With r2SCAN+D3(BJ), we obtain for GaB5N5P (P3m1) an electronic density of states near the Fermi level (within about 0.4 eV) of 0.246 states/eV per atom. With DFT-PBE, we obtain for GaBP₂ (R3m) (biaxial ε_∥ = -0.8%, (0001) plane) a cell parameter a of 3.517 Å, a lattice parameter c of 17.78 Å, a calculated density of 3.727 g/cc, an avg. NN distance r_NN of 2.078 Å, a shortest center-to-vertex distance in the Ga coordination polyhedron of 2.260 Å and a largest Ga–ligand distance in the first coordination shell of 2.358 Å. Calculations on rhombohedral graphite (carbon) (R3̄m) (C2/m before relaxation) with rev-vdW-DF2 yield a ΔE (vs. P63/mmc phase) of 0.21 meV per atom. With PBE+D3(BJ), we obtain for ordered GaSe₀.₇₅S₀.₂₅ (P3m1) ([112̄0], [0001] shear strain component = +3.6%) a calculated band gap of 0.90 eV. Calculations on TaMoIr₃Co₃ (Amm2) with DFT-PBEsol yield a cell parameter a of 4.261 Å, a unit-cell edge length b of 5.369 Å, a lattice parameter c of 9.153 Å, a calculated density of 16.34 g/cc, an avg. NN distance r_NN of 2.559 Å and a shortest center-to-vertex distance in the Co coordination polyhedron of 2.506 Å. With DFT-PBE, we obtain for Pd2GeSi (P21) a first-shell ⟨d⟩ at the Pd site of 2.817 Å. Calculations on AgCu₅Sb₂ (Amm2) with SevenNet-l3i5 (machine-learned potential) yield a bulk modulus K of 87 GPa. Calculations on ZrCd₃ (Pm3̄m) with AM05 yield an electronic density of states near the Fermi level (within about 0.2 eV) of 0.771 states/eV per atom and a mean Fermi velocity ⟨v_F⟩ of 4.037 10⁵ m/s. Calculations on YScGaN3 (Imm2) (on the lattice of YScInN3) with r2SCAN0 yield a calculated smallest direct gap of 3.449 eV. Calculations on NiWO₄ (nickel tungsten oxide) (P2/c) with DFT-PBEsol yield an electron effective mass m* of 0.84 m₀. Calculations on Rb₂MnSe₂ (Ibam) with PET-OMat-S (machine-learned potential) yield a V/N of 34.2 Å³ per atom. Experiment gives Rb2MnSe2 (Ibam) a volume of 33.13 Å³/atom (diffraction). Calculations on CdZn3S2Se2 (P3m1) (-2.4% biaxial strain in the (0001) plane) with DFT-PBE yield a calculated band gap of 0.59 eV. Calculations on Cd₃SeTe₂ (Cm) (-1% [001] uniaxial strain) with DFT-PBEsol yield a largest Se–ligand distance in the first coordination shell of 2.673 Å and a mean strain normal to the load axis of 0.407 %. With DFT-PBE, we obtain for AuCuIn₄ (I422) a lowest zone-center optical phonon frequency (negative if imaginary) of 55.83 cm-1. With vdW-DF-C09, we obtain for ordered Ge₀.₅Si₀.₅O₂ (Cmmm) (+1.5% [100] uniaxial strain) a V/N of 8.9 Å³ per atom. Calculations on a 2D sheet of GaTe (gallium monotelluride) (biaxial in-plane strain ε = -1%) with rSCAN yield a calculated band gap of 1.90 eV. Calculations on SrCaNCl (R3m) (biaxially strained by +3.6% in the (0001) plane, cell otherwise fixed) with PET-OMAD-S (machine-learned potential) yield an energy relative to the unstrained structure of 21.52 meV per atom and a half-trace of the in-plane stress tensor (compression negative) of 4.407 GPa. Calculations on zinc-blende AlAs (F-43m) (+3% uniaxial strain along [001]) with DFT-PBE yield an energy relative to the unstrained structure of 4.919 meV per atom and a uniaxial stress (tension positive) of 2.310 GPa. Calculations on Cs₂PtAuF₆ (Fm3̄m) with DFT-PBE yield an electronic density of states near the Fermi level (within about 0.2 eV) of 0.182 states/eV per atom. Calculations on MnPd₃B₂C₂ (P6̄m2) with SevenNet-l3i5 (machine-learned potential) yield a V/N of 10.8 Å³ per atom. Calculations on ordered Hg₀.₅Zn₀.₅S (P3̄m1) with PET-OMAD-S+D3(BJ) (machine-learned potential) yield a Voigt–Reuss–Hill shear modulus of 13.89 GPa, a Hill-averaged Young's modulus of 38.65 GPa and a Poisson's ratio from the Hill-averaged bulk and shear moduli of 0.391. With PW91, we obtain for hcp indium metal (P6₃/mmc) (initial structure: hcp) (remark: doubtful) a mean Fermi velocity ⟨v_F⟩ of 13.46 10⁵ m/s. Calculations on ordered Mg₀.₄Zn₀.₆O (Imm2) (-2% [100] uniaxial strain) with DFT-PBEsol yield a largest O–ligand distance in the first coordination shell of 1.980 Å and a mean strain normal to the load axis of 0.698 %. Calculations on B1 germanium carbide with SevenNet-0 (machine-learned potential) yield a ΔE_f of 1.20 eV/atom. With AM05, we obtain for Ba3SrTa2O9 (P-3m1) (remark: doubtful: the result may have an error that comes from the set-up or the analysis) an electron effective mass m* of 0.67 m₀. Calculations on HgMg2SeTe2 (P3m1) with DFT-PBEsol yield a calculated density of 5.160 g/cc, an avg. NN distance r_NN of 2.691 Å, a cell parameter a of 4.473 Å, a lattice parameter c of 10.84 Å and a mean bond length between the Mg site and its 4 nearest neighbours of 2.704 Å. With DFT-PBE, we obtain for Hg2Zn2S3Se (P3m1) a calculated band gap of 0.15 eV. Calculations on wurtzite cadmium(II) telluride with PET-OMAD-S+D3(BJ) (machine-learned potential) yield a V/N of 33.0 Å³ per atom. As measured, CdTe (F-43m) has a volume of 34.01 Å³/atom (diffraction). With DFT-PBEsol, we obtain for cubic perovskite yttrium monoaluminate a cell parameter a of 3.672 Å, a calculated density of 5.498 g/cc, an avg. NN distance r_NN of 1.988 Å, a shortest center-to-vertex distance in the O coordination polyhedron of 1.836 Å and a largest O–ligand distance in the first coordination shell of 1.836 Å. Measurements on YAlO3 (orthorhombic perovskite, Pnma) find a density of 5.35 g/cm³. Calculations on CdNiSe₂ (R3m) (biaxial ε_∥ = -0.8%, (0001) plane) with DFT-r2SCAN yield a net magnetization of 0.40 Bohr magnetons per atom. Calculations on Fe₃Ni₃C₂ (C2) (-3% [001] uniaxial strain) with DFT-PBE yield a net magnetization of 0.82 Bohr magnetons per atom. Calculations on Cu₂ZnSnO₄ (P3̄m1) (biaxial ε_∥ = -0.8%, (0001) plane) with DFT-PBEsol yield a calculated band gap of 0.00 eV.